First-principles data

compound & space group & system & method & average volume per atom [Å3/atom] & experimental value \\
\hline
CaMgAs2O7 & C2 & - & r2SCAN+rVV10 & 12.7 & - \\
NaBa2PbH & P4/mmm & - & r2SCAN & 31.2 & - \\
Cs4Cd3 & P63/m & - & r2SCAN & 72.1 & - \\
BeAs2 & C2221 & - & r2SCAN & 20.5 & - \\
SrNiIn4 & Cmcm & - & r2SCAN+rVV10 & 23.1 & - \\
CaBePH & P3m1 & - & HSE06 & 13.5 & - \\
Zr2ONCl2 & R3m & - & rev-vdW-DF2 & 17.4 & - \\
BaSnS2 & P21/c & - & r2SCAN+rVV10 & 29.2 & volume = 28.57 Å³/atom (diffraction) \\
ZrNbCN & P4/mmm & - & r2SCAN & 11.7 & - \\
Na3In2As3 & Pmmn & - & r2SCAN & 25.3 & - \\
ZrZnIn2 & P4/mmm & - & r2SCAN & 20.0 & - \\
CdSb8As & Cm & spin polarisation off & r2SCAN+rVV10 & 29.1 & - \\
Nb4NiP & I422 & - & r2SCAN+rVV10 & 15.5 & - \\
Ba3Zr2Se3S4 & I4/mmm & - & r2SCAN+rVV10 & 27.8 & - \\
wurtzite copper hydride & - & - & r2SCAN & 7.9 & volume = 8.36 Å³/atom (diffraction) \\
CsAu4 & P-6m2 & - & r2SCAN & 25.6 & - \\